Simulation summary

According to GGA-PBEsol, As substituting for Si in Ta2Ni2GeSi [Pmc21] (1 in 4) has a ΔE_sub of 0.68 eV.
At the rev-vdW-DF2 level, TaMo3S4Se4 [Pm, #6] (remark: doubtful: it includes the strain energy of another functional's geometry) shows a formation energy of -0.92 eV/atom.
At the PBE0-1/3 level, ZnCdHg3S2Te3 [Pm, #6] (remark: doubtful: it includes the strain energy of another functional's geometry) shows an enthalpy of mixing ΔH_mix from the R3m end members Cd2Hg3S2Te3 and Zn2Hg3S2Te3 of 1.150 meV atom⁻¹.
According to r²SCAN, LiUN2 [I41/amd, #141] has a maximum site-projected spin moment of 1.090 μB.
At the HSE level, a (10-11) film of Rb2HfCl6 (rubidium hafnium chloride) (slab thickness ca. 12 Å, Miller indices {111} in the underlying cubic lattice, Cs substitution at the outermost Rb positions) shows a calculated smallest valence-to-conduction band gap at the same k-point of 5.592 eV.
At the BLYP level, Ru_In in InAs (indium(III) arsenide) (substitution level 1/16) (remark: doubtful: it includes the strain energy of another functional's geometry) shows a ΔE_sub of 1.53 eV.
Experiment gives Sb2Se2S (alloy, Pnma) a band gap of 1.25 eV (nanostructure, optical absorption). At the HSEsol level, Sb2Se2S [Cm, #8] shows a calculated band gap of 0.77 eV.
According to PET-OMat-S (machine-learned potential), Sc4Co6InGa [P-3m1, #164] has a bulk modulus of 117 GPa.
At the HSE level, ordered Sc0.625In0.375N [P4mm, #99] shows a calculated largest gap near EF of 1.187 eV and a calculated energy of the lowest unoccupied state relative to the highest occupied state of 1.187 eV.
According to r²SCAN, Cl substituting for S (4-fold site) in Nb6SnS8 [P-3] (1 in 24) has a density of states within about 0.4 eV of the Fermi energy of 0.220 states/eV per atom.
At the r²SCAN level, Ca2Zn3 [Immm] shows a formation energy of -0.28 eV/atom.
According to LDA, the (010) surface of La4CoCl5 [C2/m] (8.7 Å film) (remark: doubtful: it includes the strain energy of another functional's geometry) has a surface energy of 0.66 J/m².
At the MACE-MPA-0 (machine-learned potential) level, ordered Sn0.5Si2.5N4 [Pm, #6] shows a V/N of 11.5 Å³/atom.
According to HSE, Co6Zn2CdSi3 [Cmmm, #65] has a density of states within about 0.4 eV of the Fermi energy of 0.320 states/eV per atom, a shear modulus (VRH average) of 101.1 GPa, an isotropic Young's modulus in the Voigt–Reuss–Hill (VRH) scheme of 257.4 GPa, a Γ-point frequency of the computational cell's topmost phonon branch of 422.9 cm⁻¹, a Poisson's ratio from the Hill-averaged bulk and shear moduli of 0.273 and a longitudinal wave velocity of the polycrystalline aggregate of 6.246 km s⁻¹.
At the HSE level, Mg_Ti in TiCoNi2Al4 [P4/mmm, #123] (substitution level 1/4) shows a ΔE_sub of 1.07 eV.
According to mTASK, GaAl5Sb6 [R3, #146] has a calculated largest gap near EF of 1.825 eV and a calculated energy of the lowest unoccupied state relative to the highest occupied state of 1.825 eV.
According to HSE, ScTe (scandium monotelluride) [P4/nmm, #129] has a calculated band gap of 0.00 eV.
According to r²SCAN, a (1 1 0)-oriented surface of CaLaAuZn [F-43m, #216] (5.2 Å thick film) has a mean NN distance of 2.967 angstrom, a distance between the top and bottom atomic planes of the slab of 3.036 angstrom and a min. internuclear distance of 2.930 angstrom.
According to GGA-PBEsol, Cd_Au (site 2 of 3) in BaAu12 [C2/m, #12] (substitution level 1/24) has a density of states within about 0.4 eV of the Fermi energy of 0.256 states/eV per atom.
According to PET-OMAD-S (machine-learned potential), the (110) surface of Ag7Cu3 [P4/mmm] (8.1 Å film) has a surface energy of 1.26 J/m².
At the HSE level, a (1 0 0)-oriented surface of RbSr2BiO5 [Immm, #71] (4.2 Å thick film) shows an ionization potential of 5.16 eV.
At the r²SCAN level, a (11-20)-oriented surface of FrRhF6 [R-3, #148] (12.0 Å thick film) shows a net spin moment of 0.25 μB per atom.
At the HSE12 level, a (11-20)-oriented surface of ordered InP0.75As0.25 [R3m, #160] (10.5 Å thick film) (remark: doubtful: it includes the strain energy of another functional's geometry) shows a surface energy of 0.66 J/m².
According to r²SCAN, neutral V_Sr in SrNiSn2Ge [I4mm, #107] (supercell of 25 atoms) has a mean outward relaxation of the nearest neighbours around the defect of -0.054 angstrom and a largest displacement magnitude among host-lattice atoms of 0.141 angstrom.
At the GGA-PBEsol level, a (1 1 0)-oriented surface of Ir3PtAl4 [P4/mmm, #123] (10.3 Å thick film) shows a WF of 5.09 eV.
According to r²SCAN, BaHfAsPO8 [Cm, #8] has an enthalpy of mixing ΔH_mix from the C2/m end members BaHfP2O8 and BaHfAs2O8 of 4.275 meV atom⁻¹.
According to BLYP, a (1 1 0)-oriented surface of MnFeCoPd [P4mm, #99] (7.7 Å thick film) has a WF of 3.99 eV.
According to r²SCAN, Zn_W in Ba3W2O9 [R-3c, #167] (substitution level 1/4) has an a of 10.25 angstrom, a cell parameter along the c axis of 13.73 angstrom, a mean distance between the dopant and its 3 nearest neighbours of 1.935 angstrom and a relative variation of the volume per atom of -0.161 %.
At the WC level, Au substituting for Ni in La4Pt3Ni [Pmm2] (1 in 4) (remark: doubtful: the average over energy may be far from the value at the Fermi level itself, and can even change the other way) shows a density of states within about 0.4 eV of the Fermi energy of 0.757 states/eV per atom.
At the r²SCAN level, the (110) surface of VCrFeSi [F-43m] (6.0 Å film) (remark: doubtful) shows a net spin moment of 0.83 μB per atom.
At the mBEEF level, Cl_Sb in AlSb (aluminum antimonide) (substitution level 1/16) (remark: doubtful: it includes the strain energy of another functional's geometry) shows a ΔE_sub of 2.02 eV.
According to LDA, a (1 0 0)-oriented surface of KAg2VO4 [I-42m, #121] (14.5 Å thick film) has a conduction band minimum below the vacuum level of 4.54 eV.